Relaxed structures from a DFT study of interstitial Au in BN (F-43m)

They can include metastable forms and reference structures, such as a clean host or a free molecule. Learned potentials proposed many of the starting structures, and made any amorphous part.

A periodic cell (AuB64N64, charge +3), relaxed in r2SCAN with forces of up to 0.20 eV/Å left:
129
Lattice="-7.2194 0 7.2194 0 7.2194 7.2194 -7.2194 7.2194 0" pbc="T T T"
B -1.803 1.823 0.03
B -3.626 3.638 0.031
B -5.436 5.439 0.019
B -1.804 0.039 1.812
B -3.614 1.831 1.819
B -0.008 1.826 1.818
B -5.422 3.632 1.816
B -1.81 3.627 1.821
B -7.229 5.438 1.805
B -3.622 5.413 1.809
B -5.465 7.192 1.765
N -2.711 2.731 2.716
N -4.52 4.531 2.715
N -6.319 6.345 2.714
N -8.12 8.151 2.717
B -3.616 0.042 3.615
B -5.415 1.83 3.616
B -1.811 1.834 3.62
B -7.208 3.644 3.608
B -3.614 3.625 3.618
B -0.015 3.647 3.635
B -5.43 5.414 3.614
B -1.799 5.415 3.628
B -9.011 5.481 3.608
B -3.622 7.075 3.64
B -7.245 7.233 3.613
B -5.55 9.003 3.707
N -4.519 2.731 4.517
N -6.328 4.533 4.515
N -2.711 4.531 4.52
N -4.531 6.31 4.532
N -8.118 6.355 4.523
N -9.931 8.15 4.517
N -6.375 8.098 4.548
N -8.125 9.952 4.524
B -5.424 0.035 5.424
B -7.205 1.821 5.43
B -3.615 1.831 5.414
B -5.417 3.629 5.417
B -1.808 3.635 5.421
B -7.226 5.433 5.422
B -3.606 5.417 5.432
B -0.006 5.441 5.434
B -9.037 7.253 5.423
B -7.262 9.046 5.449
B -9.014 3.632 5.455
B -10.843 5.492 5.469
B -5.44 7.212 5.452
B -1.759 7.199 5.465
B -5.499 10.856 5.529
B -3.684 8.994 5.61
N -6.322 2.728 6.322
N -8.119 4.53 6.337
N -4.517 4.536 6.32
N -6.337 6.329 6.323
N -2.706 6.345 6.318
N -9.935 6.357 6.342
N -11.74 8.146 6.32
N -8.136 8.14 6.325
N -9.93 9.952 6.316
N -8.127 11.76 6.325
N -4.536 8.086 6.393
N -6.379 9.946 6.379
B -7.223 0.017 7.23
B -5.424 1.823 7.207
B -7.231 3.624 7.222
B -3.602 3.649 7.2
B -9.036 5.433 7.234
B -1.796 5.441 7.223
B -5.423 5.45 7.208
B -10.844 7.226 7.201
B -7.234 7.238 7.226
B -3.611 7.244 7.239
B -9.019 9.047 7.194
B -7.241 10.859 7.242
B -5.444 9.042 7.265
N -8.118 2.728 8.135
N -9.934 4.53 8.131
N -6.351 4.545 8.095
N -11.74 6.344 8.137
N -8.135 6.332 8.124
N -4.519 6.394 8.071
N -13.529 8.149 8.139
N -9.925 8.088 8.063
N -6.334 8.145 8.127
N -2.708 8.149 8.132
N -4.524 9.948 8.134
N -11.723 9.957 8.11
N -8.119 9.951 8.111
N -9.933 11.763 8.121
N -6.33 11.758 8.137
N -8.124 13.564 8.13
B -10.778 9.009 8.811
B -3.621 5.541 8.944
B -5.451 3.675 8.966
B -7.241 5.445 9.03
B -9.018 7.211 9.015
B -5.426 7.266 9.02
B -7.199 9.049 9.013
B -8.982 10.873 8.974
N -9.749 9.698 9.742
N -11.906 12.07 9.679
N -8.123 4.534 9.936
N -9.93 6.317 9.934
N -6.363 6.382 9.923
N -8.07 8.095 9.919
N -4.521 8.149 9.928
N -6.324 9.951 9.93
N -8.142 11.75 9.935
N -9.932 13.579 9.925
N -11.693 8.174 10
N -13.518 9.965 9.959
B -10.606 8.962 10.68
B -5.47 5.536 10.81
B -7.206 7.235 10.839
B -8.796 9.021 10.774
Au -11.095 10.912 10.875
N -8.127 6.344 11.74
N -9.97 8.146 11.731
N -6.323 8.148 11.739
N -8.118 9.951 11.727
N -13.543 11.761 11.742
N -11.741 13.581 11.738
N -9.791 11.927 11.897
N -11.949 9.704 12.06
N -8.126 8.147 13.541
N -13.542 13.564 13.547
N -9.941 9.942 13.56
N -11.747 11.76 13.563

A periodic cell (AuB64N64, charge +3, net moment 2 μB), relaxed in r2SCAN with forces of up to 0.20 eV/Å left:
129
Lattice="-7.2194 0 7.2194 0 7.2194 7.2194 -7.2194 7.2194 0" pbc="T T T"
B -0.011 0.014 0.01
B -1.815 1.822 0.024
B -3.628 3.643 0.025
B -5.434 5.439 0.014
B -1.816 0.028 1.815
B -3.618 1.829 1.818
B -0.026 1.823 1.813
B -5.423 3.633 1.813
B -1.818 3.625 1.817
B -7.227 5.439 1.806
B -3.626 5.415 1.806
B -5.469 7.195 1.762
N -2.717 2.729 2.716
N -4.522 4.531 2.713
N -6.32 6.347 2.713
N -8.132 8.144 2.712
B -3.621 0.031 3.622
B -5.416 1.826 3.62
B -1.818 1.829 3.619
B -7.203 3.641 3.612
B -3.618 3.625 3.618
B -0.028 3.643 3.63
B -5.431 5.415 3.613
B -1.806 5.415 3.627
B -8.978 5.5 3.631
B -3.627 7.074 3.631
B -7.24 7.244 3.612
B -5.57 9.039 3.684
N -4.519 2.728 4.518
N -6.324 4.533 4.518
N -2.715 4.53 4.521
N -4.531 6.314 4.529
N -8.094 6.373 4.53
N -9.935 8.147 4.519
N -6.37 8.111 4.535
N -8.135 9.952 4.522
B -5.423 0.026 5.424
B -7.204 1.817 5.431
B -3.619 1.827 5.417
B -5.418 3.625 5.419
B -1.813 3.634 5.424
B -7.21 5.441 5.431
B -3.612 5.415 5.432
B -0.016 5.44 5.436
B -5.439 7.226 5.44
B -9.031 7.262 5.428
B -7.258 9.053 5.441
B -8.98 3.648 5.481
B -10.825 5.503 5.487
B -1.765 7.196 5.47
B -5.503 10.876 5.501
B -3.692 9.039 5.567
N -6.324 2.724 6.324
N -4.518 4.532 6.323
N -6.324 6.339 6.326
N -2.717 6.345 6.321
N -11.743 8.142 6.322
N -8.128 8.146 6.324
N -9.933 9.95 6.319
N -8.135 11.76 6.33
N -8.094 4.535 6.357
N -9.927 6.374 6.36
N -4.536 8.112 6.366
N -6.37 9.954 6.366
B -5.43 1.819 7.207
B -7.229 3.621 7.229
B -3.611 3.641 7.206
B -9.029 5.438 7.243
B -5.429 5.439 7.213
B -1.806 5.439 7.229
B -10.842 7.23 7.205
B -7.228 7.243 7.228
B -3.618 7.244 7.24
B -9.014 9.047 7.192
B -7.234 10.86 7.236
B -5.441 9.053 7.256
N -8.132 2.723 8.128
N -9.937 4.533 8.131
N -6.36 4.536 8.095
N -11.742 6.346 8.135
N -8.13 6.335 8.127
N -4.53 6.371 8.095
N -13.54 8.145 8.134
N -9.921 8.091 8.062
N -6.323 8.145 8.125
N -2.716 8.143 8.13
N -8.108 9.948 8.107
N -11.731 9.951 8.114
N -4.523 9.952 8.132
N -9.942 11.749 8.136
N -6.33 11.761 8.133
N -8.133 13.559 8.132
B -10.785 9.005 8.8
B -5.484 3.65 8.983
B -7.245 5.438 9.03
B -3.64 5.499 8.981
B -9.013 7.212 9.015
B -5.427 7.261 9.032
B -7.189 9.045 9.013
B -8.963 10.868 8.967
N -9.721 9.666 9.736
N -11.985 11.986 9.716
N -8.134 4.533 9.936
N -9.932 6.32 9.931
N -6.361 6.372 9.927
N -8.059 8.087 9.92
N -4.519 8.147 9.934
N -13.555 9.953 9.942
N -6.32 9.95 9.931
N -8.134 11.751 9.939
N -9.94 13.56 9.937
N -11.708 8.172 9.979
B -10.636 8.948 10.643
B -5.487 5.502 10.826
B -7.202 7.228 10.841
B -8.793 9.005 10.781
Au -10.862 10.95 10.86
N -8.136 6.346 11.742
N -6.322 8.141 11.742
N -9.978 8.166 11.71
N -8.111 9.949 11.731
N -13.561 11.764 11.744
N -11.74 13.565 11.74
N -11.977 9.779 11.967
N -9.708 11.988 11.978
N -8.135 8.145 13.539
N -9.945 9.952 13.547
N -13.548 13.561 13.547
N -11.744 11.764 13.555

A periodic cell (AuB64N64, charge +1), relaxed in r2SCAN with forces of up to 0.30 eV/Å left:
129
Lattice="-7.2194 0 7.2194 0 7.2194 7.2194 -7.2194 7.2194 0" pbc="T T T"
B -5.435 5.395 1.68
N -2.713 2.71 2.69
N -4.546 4.546 2.675
N -6.284 6.284 2.675
N -8.12 8.117 2.69
B -1.806 1.805 3.603
B -3.574 3.572 3.628
B -7.258 7.256 3.629
B -5.415 5.416 3.709
N -4.511 2.711 4.49
N -6.322 4.508 4.508
N -2.713 4.509 4.49
N -8.12 6.319 4.49
N -4.509 6.321 4.509
N -9.928 8.121 4.494
N -6.32 8.117 4.489
N -8.122 9.927 4.494
B -3.608 1.8 5.402
B -5.412 3.602 5.412
B -1.802 3.606 5.401
B -7.228 5.418 5.412
B -3.604 5.411 5.412
B -9.03 7.223 5.402
B -5.419 7.227 5.413
B -7.225 9.027 5.401
N -6.318 2.709 6.298
N -8.122 4.512 6.297
N -4.512 4.511 6.299
N -9.925 6.31 6.297
N -6.319 6.317 6.299
N -2.71 6.316 6.298
N -11.74 8.124 6.297
N -8.123 8.122 6.296
N -4.514 8.121 6.298
N -9.928 9.927 6.295
N -6.311 9.924 6.297
N -8.124 11.738 6.297
B -5.413 1.814 7.196
B -7.22 3.611 7.205
B -3.611 3.608 7.203
B -9.016 5.417 7.196
B -5.416 5.414 7.207
B -1.816 5.411 7.195
B -7.222 7.219 7.202
B -3.612 7.218 7.206
B -10.798 7.252 7.194
B -9.026 9.024 7.199
B -5.42 9.014 7.196
B -7.252 10.796 7.191
N -8.121 2.709 8.109
N -9.916 4.519 8.106
N -6.318 4.512 8.101
N -8.121 6.319 8.1
N -4.514 6.316 8.102
N -13.531 8.134 8.106
N -9.909 8.141 8.101
N -6.321 8.118 8.099
N -2.711 8.119 8.11
N -11.731 9.929 8.1
N -8.141 9.909 8.1
N -4.521 9.912 8.106
N -9.931 11.729 8.099
N -8.137 13.528 8.106
N -11.552 6.499 8.382
N -6.497 11.552 8.384
B -7.22 1.82 9.01
B -9.011 3.61 9.01
B -5.415 3.612 9.006
B -7.218 5.415 9.006
B -3.614 5.413 9.007
B -10.67 5.472 9.05
B -9.003 7.232 9.006
B -5.417 7.216 9.006
B -1.821 7.219 9.01
B -12.578 7.381 9.05
B -10.818 9.047 9.006
B -7.234 9 9.005
B -3.611 9.009 9.01
B -5.472 10.658 9.049
B -9.05 10.816 9.005
B -7.39 12.578 9.05
N -8.12 4.51 9.907
N -6.32 6.318 9.899
N -8.127 8.125 9.899
N -4.511 8.118 9.907
N -13.54 9.929 9.907
N -9.924 9.923 9.899
N -11.731 11.729 9.899
N -9.931 13.538 9.907
N -9.873 6.327 9.953
N -11.722 8.176 9.953
N -6.329 9.87 9.954
N -8.179 11.721 9.953
B -7.212 3.618 10.811
B -9.012 5.417 10.813
B -5.416 5.414 10.804
B -10.813 7.237 10.833
B -7.227 7.226 10.793
B -3.619 7.211 10.81
B -12.632 9.038 10.813
B -9.025 9.024 10.808
B -5.419 9.009 10.814
B -10.824 10.822 10.793
B -7.238 10.811 10.833
B -9.04 12.631 10.814
N -8.169 6.322 11.663
N -9.925 8.124 11.713
N -6.323 8.168 11.664
N -11.728 9.88 11.663
N -8.125 9.924 11.713
N -13.534 11.735 11.696
N -9.882 11.727 11.664
N -11.736 13.533 11.695
B -7.271 5.464 12.558
B -9.035 7.228 12.611
B -5.465 7.269 12.559
B -10.822 9.015 12.611
B -7.229 9.033 12.612
B -12.586 10.779 12.558
B -9.017 10.82 12.612
B -10.78 12.584 12.558
N -11.464 11.459 13.27
N -13.808 13.805 13.271
N -8.17 8.168 13.523
N -9.881 9.879 13.524
Au -12.627 12.644 14.205
B -7.269 7.268 14.379
B -9.025 9.023 14.42
B -10.782 10.78 14.379

A periodic cell (AuB64N64, charge -1), relaxed in r2SCAN with forces of up to 0.36 eV/Å left:
129
Lattice="-7.2194 0 7.2194 0 7.2194 7.2194 -7.2194 7.2194 0" pbc="T T T"
B -5.47 5.428 0.062
B -5.43 7.224 1.828
B -7.228 9.018 1.815
B -1.796 3.586 1.872
B -3.613 5.402 1.859
N -2.715 2.683 2.728
N -4.533 4.503 2.722
N -6.331 6.316 2.714
N -8.132 8.111 2.712
B -3.623 3.598 3.614
B -5.431 5.406 3.613
B -1.807 5.413 3.612
B -7.236 7.209 3.618
B -3.614 7.221 3.613
B -9.039 9.008 3.617
B -5.42 9.027 3.616
B -7.218 10.828 3.618
N -4.533 2.701 4.504
N -6.325 4.498 4.502
N -2.716 4.508 4.508
N -8.139 6.287 4.514
N -4.522 6.313 4.509
N -9.96 8.12 4.505
N -6.327 8.119 4.511
N -8.129 9.92 4.512
B -3.636 1.801 5.414
B -5.428 3.6 5.412
B -1.813 3.605 5.408
B -7.221 5.39 5.421
B -3.62 5.41 5.41
B -9.057 7.21 5.445
B -5.427 7.216 5.412
B -1.809 7.219 5.413
B -7.228 9.02 5.415
B -3.6 9.014 5.424
B -5.407 10.843 5.445
N -6.322 2.698 6.32
N -8.064 4.464 6.314
N -4.524 4.507 6.307
N -6.327 6.309 6.305
N -2.716 6.314 6.307
N -11.771 8.139 6.316
N -8.133 8.123 6.305
N -4.521 8.118 6.306
N -9.94 9.922 6.303
N -6.326 9.926 6.306
N -8.127 11.731 6.303
B -10.499 5.115 6.388
N -9.899 6.478 6.52
B -5.432 1.806 7.219
B -7.207 3.596 7.222
B -3.621 3.6 7.206
B -9.059 5.274 7.199
B -5.432 5.41 7.209
B -1.806 5.413 7.204
B -7.245 7.199 7.212
B -3.618 7.224 7.207
B -0.013 7.221 7.22
B -9.04 9.018 7.209
B -5.415 9.028 7.214
B -1.806 9.003 7.224
B -7.223 10.832 7.21
B -10.759 3.596 7.252
B -10.859 7.283 7.276
N -8.122 2.694 8.137
N -6.329 4.502 8.109
N -8.129 6.297 8.117
N -4.529 6.322 8.091
N -13.548 8.12 8.13
N -9.947 8.146 8.138
N -6.337 8.125 8.086
N -2.712 8.119 8.11
N -11.746 9.918 8.105
N -8.124 9.918 8.088
N -4.511 9.907 8.128
N -9.927 11.721 8.088
N -6.347 11.738 8.135
N -8.125 13.536 8.105
N -11.754 6.33 8.164
N -9.918 4.469 8.288
B -5.427 3.606 8.996
B -7.256 5.417 8.989
B -3.619 5.41 8.971
B -9.034 7.205 9.007
B -5.447 7.236 8.977
B -1.811 7.219 8.997
B -10.836 9.009 9.004
B -7.23 9.018 8.998
B -3.623 9.038 8.999
B -9.017 10.808 8.98
B -5.42 10.823 9.014
B -7.213 12.629 9.004
N -6.399 6.33 9.84
N -4.539 8.186 9.843
N -9.921 9.857 9.846
N -11.752 11.721 9.838
N -8.066 11.713 9.844
N -9.926 13.542 9.837
N -8.112 4.506 9.945
N -9.933 6.321 9.939
N -11.741 8.125 9.934
N -8.135 8.114 9.897
N -13.539 9.925 9.93
N -6.326 9.926 9.899
B -5.553 5.492 10.753
B -7.254 7.24 10.805
B -3.697 7.338 10.755
B -9.012 8.997 10.806
B -5.451 9.044 10.804
B -10.761 10.713 10.753
B -7.21 10.804 10.807
B -8.924 12.555 10.754
N -4.887 6.681 11.5
N -9.588 11.38 11.489
N -8.129 6.323 11.724
N -9.927 8.117 11.724
N -6.401 8.192 11.723
N -11.714 9.926 11.732
N -8.073 9.86 11.717
N -13.544 11.749 11.729
Au -10.862 12.63 11.864
B -7.226 5.427 12.633
B -5.521 7.312 12.624
B -7.236 9.027 12.627
B -8.955 10.749 12.642
N -8.126 8.115 13.539
N -9.905 9.873 13.543
N -13.557 13.553 13.539
N -11.851 11.678 13.76

A periodic cell (AuB64N64, net moment 1 μB), relaxed in r2SCAN with forces of up to 0.24 eV/Å left:
129
Lattice="-7.2194 0 7.2194 0 7.2194 7.2194 -7.2194 7.2194 0" pbc="T T T"
B -5.477 5.421 0.069
B -1.795 3.586 1.844
B -3.623 5.414 1.847
B -5.436 7.227 1.828
B -7.228 9.019 1.812
N -2.714 2.694 2.716
N -4.528 4.505 2.715
N -6.333 6.315 2.711
N -8.134 8.113 2.707
B -3.62 3.601 3.613
B -5.43 5.41 3.612
B -1.81 5.411 3.613
B -7.234 7.213 3.611
B -3.619 7.221 3.612
B -9.034 9.012 3.613
B -5.422 9.024 3.611
B -7.221 10.824 3.613
N -4.529 2.703 4.505
N -6.326 4.501 4.504
N -2.716 4.507 4.507
N -8.135 6.289 4.508
N -4.522 6.313 4.507
N -9.957 8.116 4.507
N -6.328 8.119 4.507
N -8.129 9.92 4.508
B -3.632 1.8 5.414
B -5.428 3.602 5.413
B -1.813 3.604 5.407
B -7.223 5.398 5.415
B -3.619 5.411 5.409
B -0.01 5.423 5.414
B -9.043 7.205 5.429
B -5.425 7.216 5.408
B -1.811 7.218 5.413
B -7.229 9.019 5.409
B -3.607 9.013 5.415
B -5.414 10.833 5.428
N -6.325 2.702 6.319
N -8.1 4.494 6.325
N -4.523 4.507 6.305
N -6.327 6.312 6.304
N -2.716 6.314 6.305
N -11.754 8.126 6.319
N -8.133 8.116 6.301
N -4.521 8.118 6.304
N -9.939 9.92 6.303
N -6.325 9.924 6.301
N -8.128 11.73 6.303
B -10.56 5.135 6.396
N -9.859 6.419 6.554
B -5.428 1.805 7.221
B -7.214 3.599 7.224
B -3.621 3.6 7.204
B -5.428 5.409 7.205
B -1.809 5.412 7.204
B -7.228 7.213 7.207
B -3.618 7.219 7.206
B -0.014 7.219 7.221
B -9.038 9.019 7.206
B -5.422 9.019 7.208
B -1.808 9.005 7.224
B -7.228 10.829 7.206
B -8.961 5.395 7.285
B -10.85 7.269 7.288
B -3.606 10.751 7.286
N -8.127 2.699 8.13
N -6.328 4.504 8.108
N -8.104 6.309 8.139
N -4.53 6.321 8.09
N -13.549 8.121 8.128
N -9.943 8.141 8.136
N -6.334 8.125 8.089
N -2.713 8.119 8.108
N -11.744 9.917 8.105
N -8.124 9.916 8.088
N -4.519 9.895 8.14
N -9.928 11.719 8.088
N -6.35 11.733 8.136
N -8.126 13.535 8.105
N -9.922 4.493 8.207
N -11.758 6.329 8.163
B -5.425 3.603 8.997
B -7.239 5.411 9.005
B -3.619 5.41 8.969
B -9.034 7.218 9.023
B -5.441 7.233 8.979
B -1.812 7.216 8.997
B -10.837 9.008 9.003
B -7.23 9.021 9
B -3.62 9.029 9.005
B -9.017 10.808 8.977
B -5.427 10.825 9.023
B -7.217 12.628 9.003
N -6.396 6.332 9.846
N -4.541 8.187 9.846
N -9.92 9.855 9.845
N -11.748 11.721 9.843
N -8.064 11.711 9.845
N -9.929 13.539 9.844
N -8.122 4.505 9.935
N -9.934 6.319 9.934
N -11.744 8.123 9.93
N -8.135 8.117 9.903
N -13.541 9.925 9.926
N -6.327 9.926 9.903
B -10.762 10.705 10.748
B -8.916 12.554 10.748
B -5.553 5.491 10.753
B -7.256 7.24 10.811
B -3.699 7.343 10.754
B -9.014 8.998 10.811
B -5.449 9.046 10.811
B -7.207 10.805 10.811
N -4.886 6.679 11.499
N -9.587 11.377 11.488
N -8.131 6.32 11.724
N -9.929 8.117 11.723
N -6.398 8.19 11.726
N -11.718 9.925 11.727
N -8.073 9.863 11.727
N -13.545 11.748 11.726
Au -10.854 12.638 11.853
B -5.518 7.31 12.626
B -7.234 9.025 12.63
B -8.954 10.744 12.632
N -8.13 8.116 13.539
N -9.923 9.891 13.544
N -13.554 13.545 13.539
N -11.844 11.649 13.775

A periodic cell (AuB64N64, charge +2, net moment 1 μB), relaxed in r2SCAN with forces of up to 0.61 eV/Å left:
129
Lattice="-7.2194 0 7.2194 0 7.2194 7.2194 -7.2194 7.2194 0" pbc="T T T"
B -5.414 5.416 1.648
N -4.546 4.547 2.65
N -6.283 6.284 2.65
N -2.709 2.71 2.686
N -8.12 8.121 2.686
B -1.804 1.806 3.599
B -3.566 3.567 3.625
B -7.263 7.264 3.625
B -5.415 5.416 3.693
N -4.509 2.713 4.482
N -6.319 4.511 4.497
N -2.712 4.51 4.481
N -8.117 6.32 4.481
N -4.51 6.321 4.496
N -9.928 8.121 4.491
N -6.319 8.118 4.481
N -8.12 9.929 4.491
B -3.604 1.806 5.395
B -5.41 3.606 5.404
B -1.805 3.606 5.395
B -7.224 5.42 5.404
B -3.605 5.412 5.404
B -9.024 7.226 5.395
B -5.418 7.226 5.404
B -7.225 9.025 5.395
N -6.319 2.712 6.29
N -8.119 4.511 6.29
N -4.513 4.514 6.291
N -9.922 6.307 6.292
N -6.316 6.317 6.291
N -2.711 6.32 6.29
N -11.743 8.127 6.292
N -8.121 8.122 6.291
N -4.51 8.12 6.29
N -9.928 9.929 6.29
N -6.306 9.923 6.292
N -8.125 11.744 6.292
B -5.415 1.826 7.192
B -7.217 3.614 7.202
B -3.612 3.614 7.195
B -9.004 5.415 7.192
B -5.414 5.416 7.202
B -1.824 5.416 7.191
B -7.217 7.218 7.195
B -3.613 7.218 7.202
B -10.791 7.259 7.178
B -9.025 9.025 7.19
B -5.414 9.005 7.192
B -7.257 10.791 7.178
N -8.119 2.711 8.107
N -9.905 4.512 8.101
N -6.316 4.514 8.097
N -8.117 6.319 8.094
N -4.513 6.317 8.097
N -13.537 8.143 8.101
N -9.914 8.136 8.09
N -6.317 8.117 8.094
N -2.71 8.12 8.107
N -11.731 9.933 8.094
N -8.135 9.915 8.09
N -4.511 9.907 8.101
N -9.932 11.733 8.094
N -8.142 13.538 8.101
N -11.588 6.461 8.333
N -6.459 11.589 8.333
B -7.221 1.829 9.011
B -9.001 3.609 9.011
B -5.415 3.617 9.002
B -7.213 5.416 9.001
B -3.616 5.415 9.002
B -10.666 5.454 9.037
B -9.002 7.231 8.994
B -5.414 7.214 9.001
B -1.827 7.223 9.01
B -12.595 7.384 9.036
B -10.819 9.048 8.994
B -7.23 9.003 8.994
B -3.608 9.003 9.011
B -5.453 10.667 9.036
B -9.047 10.82 8.994
B -7.382 12.597 9.036
N -8.116 4.513 9.907
N -9.881 6.326 9.934
N -6.319 6.32 9.898
N -8.126 8.127 9.888
N -4.512 8.117 9.907
N -11.723 8.168 9.934
N -13.537 9.934 9.907
N -9.923 9.924 9.888
N -6.325 9.882 9.934
N -11.729 11.73 9.899
N -8.167 11.725 9.934
N -9.932 13.538 9.907
B -7.214 3.616 10.809
B -9.015 5.417 10.805
B -5.415 5.416 10.799
B -10.817 7.233 10.82
B -7.229 7.23 10.781
B -3.615 7.215 10.809
B -12.632 9.035 10.804
B -9.024 9.026 10.796
B -5.416 9.016 10.804
B -10.819 10.821 10.782
B -7.231 10.818 10.82
B -9.034 12.634 10.804
N -8.169 6.331 11.659
N -9.927 8.123 11.699
N -6.33 8.171 11.659
N -11.719 9.88 11.659
N -8.121 9.929 11.699
N -13.528 11.74 11.705
N -9.879 11.721 11.66
N -11.739 13.529 11.705
B -7.299 5.468 12.556
B -9.043 7.235 12.605
B -5.468 7.3 12.556
B -10.814 9.007 12.605
B -7.234 9.044 12.605
B -12.58 10.751 12.557
B -9.006 10.815 12.605
B -10.75 12.582 12.557
N -11.435 11.435 13.312
N -13.835 13.837 13.309
N -8.179 8.18 13.516
N -9.87 9.871 13.518
Au -12.63 12.631 14.058
B -7.3 7.301 14.396
B -9.024 9.025 14.422
B -10.749 10.75 14.397

A periodic cell (AuB64N64, charge +4, net moment 1 μB), relaxed in r2SCAN with forces of up to 0.31 eV/Å left:
129
Lattice="-7.2194 0 7.2194 0 7.2194 7.2194 -7.2194 7.2194 0" pbc="T T T"
B -0.009 0.015 0.011
B -1.811 1.821 0.027
B -3.629 3.643 0.031
B -5.439 5.441 0.017
B -1.811 0.036 1.811
B -3.618 1.833 1.82
B -0.022 1.824 1.813
B -5.423 3.634 1.815
B -1.817 3.626 1.82
B -7.227 5.44 1.803
B -3.626 5.411 1.807
B -5.474 7.187 1.757
N -2.716 2.731 2.716
N -4.523 4.531 2.714
N -6.322 6.345 2.714
N -8.129 8.147 2.714
B -3.623 0.044 3.622
B -5.416 1.83 3.621
B -1.818 1.834 3.619
B -7.201 3.642 3.612
B -3.617 3.625 3.619
B -0.029 3.647 3.632
B -5.433 5.41 3.613
B -1.803 5.412 3.63
B -8.991 5.498 3.61
B -3.627 7.048 3.638
B -7.24 7.243 3.601
B -5.56 9.038 3.679
N -4.52 2.73 4.519
N -6.328 4.533 4.518
N -2.714 4.53 4.522
N -4.534 6.308 4.533
N -8.105 6.369 4.535
N -9.934 8.15 4.52
N -6.366 8.113 4.543
N -8.131 9.953 4.523
B -5.427 0.033 5.428
B -7.203 1.817 5.436
B -3.619 1.831 5.416
B -5.417 3.626 5.419
B -1.812 3.635 5.423
B -7.212 5.439 5.427
B -3.609 5.411 5.435
B -0.014 5.441 5.439
B -5.438 7.221 5.443
B -9.035 7.265 5.427
B -7.26 9.054 5.442
B -8.992 3.636 5.474
B -10.848 5.505 5.482
B -1.757 7.188 5.475
B -5.505 10.882 5.508
B -3.685 9.033 5.575
N -6.325 2.726 6.326
N -8.105 4.543 6.349
N -4.519 4.533 6.325
N -6.328 6.337 6.325
N -2.714 6.344 6.322
N -11.742 8.145 6.323
N -8.129 8.145 6.324
N -9.933 9.952 6.32
N -8.133 11.759 6.331
N -9.927 6.368 6.352
N -4.538 8.11 6.369
N -6.371 9.949 6.368
B -5.432 1.818 7.206
B -7.23 3.615 7.229
B -3.609 3.644 7.201
B -9.034 5.438 7.243
B -5.425 5.445 7.211
B -1.802 5.441 7.228
B -10.848 7.228 7.202
B -7.229 7.242 7.226
B -3.611 7.246 7.239
B -9.016 9.047 7.188
B -7.235 10.863 7.236
B -5.441 9.052 7.259
N -8.128 2.726 8.13
N -9.936 4.533 8.13
N -6.352 4.547 8.101
N -11.741 6.344 8.135
N -8.13 6.334 8.127
N -4.529 6.378 8.092
N -13.538 8.147 8.136
N -9.921 8.089 8.06
N -6.327 8.146 8.125
N -2.715 8.147 8.13
N -8.111 9.945 8.107
N -11.731 9.956 8.116
N -4.524 9.952 8.132
N -9.941 11.751 8.136
N -6.331 11.759 8.134
N -8.131 13.562 8.133
B -10.796 8.999 8.787
B -5.478 3.648 8.984
B -7.245 5.443 9.034
B -3.626 5.517 8.971
B -9.014 7.208 9.015
B -5.428 7.266 9.029
B -7.188 9.047 9.014
B -8.957 10.874 8.956
N -9.731 9.662 9.74
N -11.964 12.022 9.727
N -8.131 4.534 9.936
N -9.932 6.315 9.932
N -6.361 6.376 9.926
N -8.06 8.089 9.92
N -4.522 8.15 9.933
N -13.544 9.959 9.946
N -6.322 9.951 9.932
N -8.14 11.748 9.94
N -9.94 13.571 9.936
N -11.707 8.171 9.982
B -10.588 8.87 10.618
B -5.489 5.518 10.834
B -7.203 7.23 10.844
B -8.779 9.002 10.793
Au -10.887 10.924 10.841
N -8.132 6.344 11.742
N -6.324 8.145 11.742
N -9.971 8.155 11.722
N -8.116 9.954 11.732
N -13.555 11.766 11.743
N -11.743 13.575 11.741
N -9.755 11.975 11.949
N -11.97 9.781 11.995
N -8.133 8.146 13.541
N -9.945 9.954 13.55
N -13.548 13.564 13.548
N -11.745 11.764 13.558
